DFT results

| crystal | space group | system | functional | remark | result | observed |
|---|---|---|---|---|---|---|
| anatase HfO2 | - | - | vdW-DF-cx | - | cell volume per atom 14 Å3/atom | HfO2 (P21/c): volume = 11.53 Å³/atom (diffraction) |
| chalcopyrite AgGaS2 | I-42d | - | DFT (PBEsol) | without LO-TO splitting | highest-frequency Γ mode without LO–TO splitting 350 cm^-1 | highest zone-centre phonon = 368.3 cm⁻¹ (E(TO) mode) |
| Zn2SSe | P3m1 | +0.8% biaxial strain in the (0001) plane | DFT (PBEsol) | - | modulus of rigidity (Hill average) 30.45 GPa; Hill-averaged Young's modulus 79.54 GPa; stiffness matrix element C11 110.5 GPa; stiffness matrix element C12 50.83 GPa; stiffness matrix element C13 40.13 GPa | - |
| GaAl2P2As | P3m1 | +3% biaxial strain in the (0001) plane, other dimensions held | GLLB-SC | - | m_h* (harmonic average over directions) 0.317 m₀ | - |